First-principles data

ω-titanium, [1-100] axis strained uniaxially by -2.4% | spline MEAM (force field) | volume per atom: 17.1 Å3/atom [expt.: unstrained Ti (P63/mmc): volume = 17.66 Å³/atom (diffraction)]